First-principles data

LuNi4Sn (Cmmm)
functional: PBEsol
ΔH_f: -0.39 eV per atom

CuRu2W (#63)
functional: MACE-MPA-0 (machine-learned potential)
ΔH_f: 0.09 eV per atom

ordered Sn0.25Si0.375Ge0.375 (#8)
functional: HSE06
ΔH_f: 0.12 eV per atom

Sc2Ag4Cu2B (I4/mmm)
functional: r²SCAN+SOC
ΔH_f: 0.11 eV per atom

TaGe2 (P6222)
functional: OFR2
ΔH_f: -0.21 eV per atom

Rb2ZrF6 (Fm-3m)
functional: r2SCAN
ΔH_f: -3.64 eV per atom

Ir8MoCr (#83)
functional: PBEsol
ΔH_f: -0.15 eV per atom

VNb2Hf2N5 (#156)
functional: PBEsol
ΔH_f: -1.34 eV per atom

BiSeI (bismuth selenoiodide) (#12)
functional: r²SCAN+D3(BJ)
ΔH_f: -0.60 eV per atom
observed: BiSeI (Pnma): formation enthalpy = -102.7 kJ/mol (powder, 298 K, EMF of concentration cells)

Pd2VTaSi4 (#123)
functional: N12
ΔH_f: -0.54 eV per atom

WSe3 (tungsten triselenide) (#57)
functional: HSE06
ΔH_f: 0.09 eV per atom

In4PAs2Sb (#115)
functional: r2SCAN
ΔH_f: -0.32 eV per atom